DFT results

| compound | space group | case | method | remark | result | measured |
|---|---|---|---|---|---|---|
| Hf2ZrSe3Te3 | No. 8 | two-dimensional structure, 2 ML | DFT-LDA | - | near-Fermi-level density of states (DOS, window half-width ≈ 0.2 eV) 0.204 states/eV per atom | - |
| fcc ruthenium metal (111) surface | - | 13.2 Å slab | GGA-PBEsol | doubtful: it includes the strain energy of another functional's geometry | γ_surf 2.72 J/m2 | - |
| intermetallic RhCo (11-20) surface | No. 166 | 5.2 Å slab | GGA-PBEsol | - | total magnetic moment per atom 1.39 μB per atom | - |
| ordered InSb0.5As0.5 | No. 115 | - | HSEsol | doubtful: it includes the strain energy of another functional's geometry | mixing energy relative to InSb and InAs in the F-43m structure 24.73 meV per atom | - |
| intermetallic PdAl2 | - | slab cut parallel to the (111) plane, with a thickness of about 14 Å | GGA-PBEsol | - | electron work function 4.28 eV | - |
| scandium indium telluride ScIn3Te4 | - | slab cut parallel to the (100) plane, ~8 Å thick, outermost Te replaced by Se | HSE | - | valence band maximum below the vacuum level 5.73 eV | - |
| lithium tantalum niobium oxide Li2TaNbO6 | No. 38 | neutral missing O atom (next to 1 Nb), supercell size: 30 atoms, reference: pure elements | SevenNet-l3i5 (machine-learned potential) | - | formation enthalpy 4.81 eV | - |
| tantalum phosphide (11-20) surface | No. 187 | 11.5 Å slab | GGA-PBEsol | - | average nearest-neighbor distance 2.488 Å; distance between the top and bottom atomic planes of the slab 9.963 Å; shortest nearest-neighbor distance 2.448 Å | - |
| indium gallium scandium nitride InGaSc2N4 | No. 156 | neutral Ga-on-In antisite, supercell size: 32 atoms, reference: pure elements | GGA-PBE | - | formation enthalpy -1.01 eV | - |
| niobium tin platinum sulfide NbSnPtS6 | No. 8 | two-dimensional structure, thickness 1 layer | GGA-PBE | doubtful | electron work function 5.14 eV | - |
| Mg2ZnCdTe4 | Pm | - | revPBE | - | mean atomic volume 34.6 Å³/atom | - |
| nickel thiophosphate | No. 12 | neutral P-on-Ni antisite, 30-site supercell | GGA-PBE | doubtful: the moment doesn't fit the electron count, so bands are partly filled on this k-mesh | net spin magnetization integrated over the cell 1.321 μ_B; highest spin moment of any atom 1.046 μ_B | - |
| platinum silicide Pt2Si3 | No. 194 | (0001) surface plane, 12.1 Å slab | DFT-LDA | doubtful: it includes the strain energy of another functional's geometry | γ_surf 1.36 J/m2 | - |
| caesium dichloroiodide (10-10) surface | No. 166 | 5.4 Å slab | MACE-MPA-0+D3(BJ) (machine-learned potential) | - | γ_surf 0.18 J/m2 | - |
| cristobalite-like GeSe2 | I-42d | (110) surface, 10.2 Å film | DFT-LDA | - | valence band maximum below the vacuum level 6.22 eV | - |
| Heusler TaRu2Al | - | - | GGA-PBEsol | - | lattice parameter along the a axis 6.121 Å; D_calc 11.88 g cm⁻³; average nearest-neighbor distance 2.651 Å; shortest nearest-neighbor distance 2.651 Å | a = 6.13 Å (powder X-ray diffraction) |
| L12 Fe3Pt (111) surface | - | 6.5 Å slab | GGA-PBE | - | near-Fermi-level density of states (DOS, window half-width ≈ 0.2 eV) 1.295 states/eV per atom; spin polarisation of the electronic states near the Fermi level -75.17 %; highest spin moment of any atom 2.863 μ_B | - |
| indium manganese iron oxide In2MnFeO6 | No. 187 | - | DFT-LDA | - | near-Fermi-level density of states (DOS, window half-width ≈ 0.4 eV) 0.335 states/eV per atom; spin polarisation of the electronic states near the Fermi level -6.51 %; highest spin moment of any atom 3.776 μ_B | - |
| magnesium mercury zinc oxide Mg2HgZn3O6 | No. 5 | - | RPBE | doubtful: it includes the strain energy of another functional's geometry | mixing energy relative to MgZnO2 and HgZnO2 in the P-4m2 structure 7.368 meV per atom | - |
| TaWCN | No. 8 | - | GGA-PBEsol | - | E_f -0.71 eV atom⁻¹ | - |
| Cd3SSe2 | No. 36 | - | PBEsol+D3 | - | electron effective mass m* 0.07 m_0 | - |
| L10 NiMn | P4/mmm | (110) surface, 10.2 Å film | DFT-LDA | - | electron work function 4.37 eV | - |
| ScGaAlInO6 | No. 146 | neutral Al-on-Sc antisite, supercell size: 40 atoms, reference: pure elements | DFT-LDA | - | formation enthalpy 1.57 eV | - |
| CdTeMoO6 | P-421m | sheet, 2 layers | DFT-LDA | - | CBM depth below vacuum 5.26 eV | - |
| ordered Hf0.75Ti0.25O2 | No. 121 | neutral F at an interstitial site, 24-site supercell | SCAN | - | computed energy gap between occupied and unoccupied states 1.795 eV | - |
| magnesium zinc cadmium oxide Mg2Zn3Cd3O8 | No. 6 | - | WC | - | electron effective mass m* 0.14 m_0 | - |
| rock-salt SnSe | Fm-3m | (001) surface, 9.0 Å film | RPBE | - | computed E_gap 0.49 eV | bulk SnSe (B29, Pnma): band gap = 0.88 eV |
| hexagonal WSi2 | P6222 | neutral Si vacancy, 27-atom cell, W-rich | r²SCAN | doubtful: it includes the strain energy of another functional's geometry | formation enthalpy 0.77 eV | - |
| SnSi3 | P-3m1 | (10-10) surface, 14.0 Å film, hydrogen-capped | DFT-LDA | doubtful: it includes the strain energy of another functional's geometry | surface formation energy with respect to the bulk and H2 molecules -0.003 J/m2 | - |
| δ1-molybdenum mononitride (11-20) surface | - | 7.2 Å slab | GGA-PBEsol | - | near-Fermi-level density of states (DOS, window half-width ≈ 0.2 eV) 0.680 states/eV per atom | - |
| yttrium monoselenide | No. 71 | - | GGA-PBE | - | near-Fermi-level density of states (DOS, window half-width ≈ 0.4 eV) 0.463 states/eV per atom | - |
| L12 CuPd3 | - | - | MEAM (force field) | - | bulk elastic modulus 185 GPa | - |